PtCs₂F₆ (P3̄m1), at 300 kelvin
functional: DFT-r2SCAN
lattice thermal conductivity: 0.87 W m⁻¹ K⁻¹
κ_L (isotopically pure): 0.87 W m⁻¹ K⁻¹
phonon thermal conductivity κ_ph in grains of size 100 nm: 0.79 W m⁻¹ K⁻¹
lattice component of thermal diffusivity: 0.45 mm²/s
volumetric heat capacity at constant volume: 1.92 MJ/(m³ K)
heat-capacity-weighted anharmonic linewidth (% of frequency): 7.8

double perovskite OsInSr₂O₆, at 300 kelvin
functional: DFT-r2SCAN
a-axis lattice thermal conductivity: 4.1 W m⁻¹ K⁻¹
lattice contribution to the b-axis thermal conductivity: 4.0 W m⁻¹ K⁻¹
lattice thermal conductivity κ_l in the c direction: 4.2 W m⁻¹ K⁻¹

BiTeSe (C2/m), at 600 kelvin
functional: r2SCAN+rVV10
lattice thermal conductivity: 0.79 W m⁻¹ K⁻¹
κ_L (isotopically pure): 0.80 W m⁻¹ K⁻¹
phonon thermal conductivity κ_ph in grains of size 100 nm: 0.64 W m⁻¹ K⁻¹
lattice component of thermal diffusivity: 0.60 mm²/s
volumetric heat capacity at constant volume: 1.33 MJ/(m³ K)
heat-capacity-weighted anharmonic linewidth (% of frequency): 6.1

MnLuO₃ (Pnma), at 600 kelvin
functional: r2SCAN+U
lattice thermal conductivity: 2.5 W m⁻¹ K⁻¹
κ_L (isotopically pure): 2.5 W m⁻¹ K⁻¹
phonon thermal conductivity κ_ph in grains of size 100 nm: 2.2 W m⁻¹ K⁻¹
lattice component of thermal diffusivity: 0.71 mm²/s
volumetric heat capacity at constant volume: 3.52 MJ/(m³ K)
heat-capacity-weighted anharmonic linewidth (% of frequency): 4.9

HoPS₄ (I4₁/acd), at 600 kelvin
functional: DFT-r2SCAN
lattice thermal conductivity: 0.81 W m⁻¹ K⁻¹
κ_L (isotopically pure): 0.81 W m⁻¹ K⁻¹
phonon thermal conductivity κ_ph in grains of size 100 nm: 0.67 W m⁻¹ K⁻¹
lattice component of thermal diffusivity: 0.46 mm²/s
volumetric heat capacity at constant volume: 1.75 MJ/(m³ K)
heat-capacity-weighted anharmonic linewidth (% of frequency): 7.2

Lu2O2(O2) (C2/m), at 300 K
functional: DFT-r2SCAN
lattice thermal conductivity: 21 W m⁻¹ K⁻¹
κ_L (isotopically pure): 21 W m⁻¹ K⁻¹
phonon thermal conductivity κ_ph in grains of size 100 nm: 11 W m⁻¹ K⁻¹
lattice component of thermal diffusivity: 7.7 mm²/s
volumetric heat capacity at constant volume: 2.69 MJ/(m³ K)
heat-capacity-weighted anharmonic linewidth (% of frequency): 1.1

AlLi₃H₆ (R3̄), at 300 kelvin
functional: DFT-r2SCAN
lattice thermal conductivity: 7.0 W m⁻¹ K⁻¹
κ_L (isotopically pure): 7.0 W m⁻¹ K⁻¹
phonon thermal conductivity κ_ph in grains of size 100 nm: 5.2 W m⁻¹ K⁻¹
lattice component of thermal diffusivity: 3.0 mm²/s
volumetric heat capacity at constant volume: 2.29 MJ/(m³ K)
heat-capacity-weighted anharmonic linewidth (% of frequency): 5.4

Al₁₂CaO₁₉ (P6₃mc), at 600 kelvin
functional: DFT-r2SCAN
lattice thermal conductivity: 2.7 W m⁻¹ K⁻¹
κ_L (isotopically pure): 2.8 W m⁻¹ K⁻¹
phonon thermal conductivity κ_ph in grains of size 100 nm: 2.7 W m⁻¹ K⁻¹
lattice component of thermal diffusivity: 0.68 mm²/s
volumetric heat capacity at constant volume: 3.99 MJ/(m³ K)
heat-capacity-weighted anharmonic linewidth (% of frequency): 5.5

BaCaAlF7 (P2/c), at 300 K
functional: DFT-r2SCAN
lattice thermal conductivity: 1.5 W m⁻¹ K⁻¹
κ_L (isotopically pure): 1.5 W m⁻¹ K⁻¹
phonon thermal conductivity κ_ph in grains of size 100 nm: 1.3 W m⁻¹ K⁻¹
lattice component of thermal diffusivity: 0.59 mm²/s
volumetric heat capacity at constant volume: 2.56 MJ/(m³ K)
heat-capacity-weighted anharmonic linewidth (% of frequency): 3.7

Ga₂MgTe₄ (I4̄), at 600 kelvin
functional: r2SCAN+rVV10
lattice thermal conductivity: 2.0 W m⁻¹ K⁻¹
κ_L (isotopically pure): 2.0 W m⁻¹ K⁻¹
phonon thermal conductivity κ_ph in grains of size 100 nm: 1.4 W m⁻¹ K⁻¹
lattice component of thermal diffusivity: 1.5 mm²/s
volumetric heat capacity at constant volume: 1.28 MJ/(m³ K)
heat-capacity-weighted anharmonic linewidth (% of frequency): 2.3

TaScPtO₆ (P4₂nm), at 300 kelvin
functional: DFT-r2SCAN
a-axis lattice thermal conductivity: 15 W m⁻¹ K⁻¹
lattice contribution to the b-axis thermal conductivity: 15 W m⁻¹ K⁻¹
lattice thermal conductivity κ_l in the c direction: 16 W m⁻¹ K⁻¹

BaB₂S₄ (P2₁/c), at 600 kelvin
functional: DFT-r2SCAN
a-axis lattice thermal conductivity: 0.93 W m⁻¹ K⁻¹
lattice contribution to the b-axis thermal conductivity: 1.4 W m⁻¹ K⁻¹
lattice thermal conductivity κ_l in the c direction: 1.7 W m⁻¹ K⁻¹

TaO(PO4) (P4/n), at 600 K
functional: DFT-r2SCAN
lattice thermal conductivity: 5.5 W m⁻¹ K⁻¹
κ_L (isotopically pure): 5.5 W m⁻¹ K⁻¹
phonon thermal conductivity κ_ph in grains of size 100 nm: 4.4 W m⁻¹ K⁻¹
lattice component of thermal diffusivity: 1.8 mm²/s
volumetric heat capacity at constant volume: 3.02 MJ/(m³ K)
heat-capacity-weighted anharmonic linewidth (% of frequency): 3.1

PdSiSe₃ (C2/m), at 600 kelvin
functional: r2SCAN+rVV10
lattice thermal conductivity: 4.0 W m⁻¹ K⁻¹
κ_L (isotopically pure): 4.1 W m⁻¹ K⁻¹
phonon thermal conductivity κ_ph in grains of size 100 nm: 3.1 W m⁻¹ K⁻¹
lattice component of thermal diffusivity: 2.3 mm²/s
volumetric heat capacity at constant volume: 1.69 MJ/(m³ K)
heat-capacity-weighted anharmonic linewidth (% of frequency): 1.9

Y₂BaS₄ (Pnma), at 600 kelvin
functional: r2SCAN+rVV10
a-axis lattice thermal conductivity: 1.4 W m⁻¹ K⁻¹
lattice contribution to the b-axis thermal conductivity: 2.6 W m⁻¹ K⁻¹
lattice thermal conductivity κ_l in the c direction: 1.4 W m⁻¹ K⁻¹

tellurantimony (Sb₂Te₃), at 300 kelvin
functional: r2SCAN+rVV10
lattice thermal conductivity: 1.6 W m⁻¹ K⁻¹
κ_L (isotopically pure): 1.6 W m⁻¹ K⁻¹
phonon thermal conductivity κ_ph in grains of size 100 nm: 1.2 W m⁻¹ K⁻¹
lattice component of thermal diffusivity: 1.3 mm²/s
volumetric heat capacity at constant volume: 1.24 MJ/(m³ K)
heat-capacity-weighted anharmonic linewidth (% of frequency): 3.3
lab value: thermal conductivity 2.4 W/(m K) (300 K, less the electrons' part)